Computed values

- Ta2Ir3Cu3 intermetallic (P-4m2, tetragonal), external pressure of 15 GPa: revPBE computed band gap Eg 0.00 eV
- wurtzite CdTe, external pressure of 1.5 GPa: DFT (r2SCAN) mean atomic volume 34.1 Å3/atom; vs measured: CdTe (F-43m) at ambient pressure: volume 34.01 Å³/atom (diffraction)
- Ti3MoS8 (P-6m2), +2.4% uniaxial strain along [11-20], other dimensions held: GFN1-xTB (tight binding) computed band gap Eg 0.00 eV
- gallium aluminum nitride (GaAlN2) (Cm, monoclinic), uniaxial strain ∥ [010]: +1%: PBEsol+D3(BJ) effective mass of electrons 0.25 m_e
- indium gallium aluminum oxide (InGa2AlO6) (R3, rhombohedral), -1% equibiaxial strain in (0001): DFT (LDA) computed band gap Eg 2.47 eV
- Mn3Fe8Co intermetallic (R32, rhombohedral): MEAM (force field) (remark: without LO-TO splitting) highest optical phonon frequency at Γ 269 cm⁻¹
- barium magnesium arsenide (BaMg2As2) (P-3m1, trigonal), cell parameters taken from BaMg2P2: RPBE computed direct band gap 1.615 eV
- gallium aluminum phosphide (Ga6AlP7) (R3m, rhombohedral): DFT-PBE cell parameter a 3.893 Å, c-axis lattice parameter 66.72 Å, theoretical density 3.767 g/cm³, average nearest-neighbour interatomic distance 2.383 Å, shortest Al–X distance (X in the first shell) 2.381 Å, longest center-to-vertex distance in the Al coordination polyhedron 2.381 Å